Simulation summary

Calculations on neutral lithium in an interstitial position (Li_i) in rhombohedral AlIn6P6As [R3m, No. 160] (42-atom cell, from the pure elements) with HSE (remark: doubtful: it includes the strain energy of another functional's geometry) yield an E_form of 0.50 eV.
With r²SCAN, we obtain for a neutral Al vacancy in MnIr3Al2 [P4/mmm] (24-atom cell, from the pure elements) an E_form of 3.89 eV.
Calculations on the (10-10) surface of IrGa2 [P-62m] (12.3 Å film) with SevenNet-l3i5 (machine-learned potential) yield a specific surface energy of 0.86 J/m².
With HSE, we obtain for a sulfur substitutional on oxygen (S_O) (site 1 of 3) in monoclinic MnScO3 [P21/c, No. 14] (1 in 24) (remark: not the ground state) a length of lattice vector a of 5.083 Å, a lattice constant b of 5.413 Å, a length of lattice vector c of 9.074 Å, an avg. dopant–NN distance (3 neighbors) of 2.283 Å and a volume change per atom of 2.641 %.
Calculations on tetragonal InPd2La2 [P4/mbm, No. 127] with vdW-DF yield an average DOS within approximately ±0.4 eV of the Fermi level of 0.679 states/eV per atom.
With MACE-MPA-0+D3(BJ) (machine-learned potential), we obtain for a neutral Mg-on-Zn antisite (site 3 of 3) in MgZnSe2 [Cm] (24-atom cell, from the pure elements) an E_form of -1.13 eV.
Calculations on a neutral molybdenum-on-tungsten antisite defect (Mo_W) in tetragonal ordered W0.125Mo0.875 [P4/mmm, No. 123] (32-atom cell, W-rich) with r²SCAN+SOC yield an E_form of 0.00 eV.
With GGA-PBEsol, we obtain for a mercury substitutional on gold (Hg_Au) in orthorhombic Sn3Ag7Au2 [Amm2, No. 38] (1 in 6) (remark: doubtful) an average DOS within approximately ±0.4 eV of the Fermi level of 0.322 states/eV per atom.
Calculations on the (100) surface plane of tetragonal Pt7ZrSi2 [I4/mmm, No. 139] (4.0 Å film) with r²SCAN+rVV10 yield a workfunction of 5.06 eV.
Calculations on trigonal GaSiO3 [P-31m, No. 162] with GGA-PBEsol yield an average volume per atom of 11.5 Å^3/atom.
With BEEF-vdW, we obtain for Ca3Al3Si2TaO14 [P321] a calculated largest eigenvalue gap in the neighborhood of the Fermi level of 4.630 eV and a calculated energy of the lowest unoccupied state relative to the highest occupied state of 4.630 eV.
Calculations on orthorhombic Ru2NiSi2 [Pmma, No. 51] with MACE-MPA-0 (machine-learned potential) yield a Debye temperature from elastic constants of 407.3 K.
With HSE, we obtain for CuInTe2 [I-42d] a calculated largest eigenvalue gap in the neighborhood of the Fermi level of 1.065 eV and a calculated energy of the lowest unoccupied state relative to the highest occupied state of 1.065 eV. Experimentally, CuInTe2 (I-42d) has a band gap of 1.06 eV.
With PBEsol+DMFT, we obtain for an aluminum substitutional on platinum (Al_Pt) (next to 12 Pt) in cubic PdPt7 [Fm-3m, No. 225] (1 in 28) a largest local d moment surviving at long times in the paramagnet of 0.089 Bohr magnetons and a largest instantaneous d-shell magnetic moment of 0.784 Bohr magnetons.
With GGA-PBEsol, we obtain for trigonal ordered Ba0.5Ca0.5ZnGe [P-3m1, No. 164] a c33 of 33.56 GPa, a c44 of 42.32 GPa, an isotropic Poisson ratio (VRH) of 0.200, a longitudinal wave velocity of the polycrystalline aggregate of 3.982 km/s, a S-wave velocity of the polycrystalline material of 2.438 km/s and a Debye temperature from elastic constants of 279.4 K.
Calculations on P substituting for Te in Rb4HfTe4 [I-42m] (1 in 16) with DSH yield a calculated energy of the lowest unoccupied state relative to the highest occupied state of 2.198 eV, a total spin moment ms of the cell of 1 Bohr magnetons and a largest atomic spin magnetic moment of 0.455 Bohr magnetons.
With GGA-PBEsol, we obtain for an arsenic substitutional on sulfur (As_S) (site 3 of 3) in hexagonal SnCuLa3S7 [P63, No. 173] (1 in 28) a calculated largest eigenvalue gap in the neighborhood of the Fermi level of 1.174 eV and a calculated energy of the lowest unoccupied state relative to the highest occupied state of 0.155 eV.
With HSEsol, we obtain for the (11-20) surface plane of rhombohedral ZnRh2Ba [R-3m, No. 166] (8.8 Å film) an average DOS within approximately ±0.2 eV of the Fermi level of 0.380 states/eV per atom.
Calculations on an indium substitutional on tin (In_Sn) (9-fold site) in trigonal Sn5NiY3 [P31m, No. 157] (1 in 15) with r²SCAN yield a length of lattice vector a of 7.732 Å, a length of lattice vector c of 4.232 Å, an avg. dopant–NN distance (9 neighbors) of 3.156 Å and a volume change per atom of -0.346 %.
Calculations on a silicon substitutional on boron (Si_B) in trigonal In2BNP2 [P3m1, No. 156] (1 in 4) with r²SCAN (remark: doubtful: it includes the strain energy of another functional's geometry) yield a ΔE_sub of -0.46 eV.
Calculations on the (001) surface plane of monoclinic AuAsTe [C2/m, No. 12] (11.8 Å film) with v2-sregTM yield a workfunction of 4.75 eV.
With GGA-PBEsol, we obtain for Sb substituting for Te (site 1 of 6) in Sn3Ge5Se2Te6 [Cm] (1 in 18) a ΔE_sub of 0.70 eV.
Calculations on tetragonal Ir3VTi2 [P4/mmm, No. 123] with BEEF-vdW (remark: doubtful: it includes the strain energy of another functional's geometry) yield a ΔEf of -0.69 eV per atom.
Calculations on a germanium substitutional on silicon (Ge_Si) in trigonal CuPt2SrSi2 [P-3m1, No. 164] (1 in 8) with HISS yield an average DOS within approximately ±0.4 eV of the Fermi level of 0.245 states/eV per atom.